With r2SCAN+rVV10, we obtain for In2HgO4 (Fd-3m, No. 227) a cell volume per atom of 14.1 Å³/atom. Calculations on Co2Fe2CrB5 (P21/m, No. 11) with DFT (r2SCAN) yield a formation energy of -0.29 eV per atom. With DFT (r2SCAN), we obtain for Ni4CoLa (P6/mmm, No. 191) a formation energy of -0.16 eV per atom. Measurements on Ni4CoLa (CaCu5 type, P6/mmm) find a formation enthalpy of -147.3 kJ/mol (298 K). With DFT (r2SCAN), we obtain for TlSb2O6 (P-31m, No. 162) a formation energy of -1.34 eV per atom. Calculations on Mo2Rb3Cl9 (R3m, No. 160) with DFT (r2SCAN) yield a net magnetization of 0.00 μ_B/atom. Calculations on Pm2Ac3AsS3 (P3m1) with r2SCAN+rVV10 (remark: 4f moments left out; the magnetic order is undecided) yield a largest local moment of 0.16 μ_B, a saturation magnetization of 0.06 T, an absolute spin polarisation at the Fermi level of 4 % and an energy of the lowest non-ferromagnetic order relative to the ferromagnetic state of -1 meV per magnetic atom. Calculations on full-Heusler FeCo2Ge with DFT (r2SCAN) yield a formation energy of -0.20 eV per atom. In the lab, it shows a formation enthalpy of -46 kJ/mol (give or take 0.022, at 298 K, by direct synthesis calorimetry). With hybrid DFT (HSE06), we obtain for AuNaSe (Cmcm, No. 63) a calculated smallest direct gap of 2.79 eV. Calculations on marcasite-type NiSe2 (Pnnm) with DFT (r2SCAN) yield a largest local moment of 1.17 μ_B and a saturation magnetization of 0.00 T. Calculations on LuScFeNi6 (R-3m) with DFT (r2SCAN) yield a net magnetization of 0.49 μ_B/atom. Calculations on ZnO2 (Pa-3) with hybrid DFT (HSE06) yield a calculated smallest direct gap of 4.60 eV. Calculations on BiOF (P1, No. 1) with hybrid DFT (HSE06) yield a calculated smallest direct gap of 4.59 eV, a ρ_calc of 6.54 g/cm³ and a ΔE vs. competing phases of 120 meV/atom. When BiOF (E0_1 type, P4/nmm) is measured, the density is 9.1 g/cm³. When BiOF (P4/nmm) is measured, the band gap is 3.4 eV.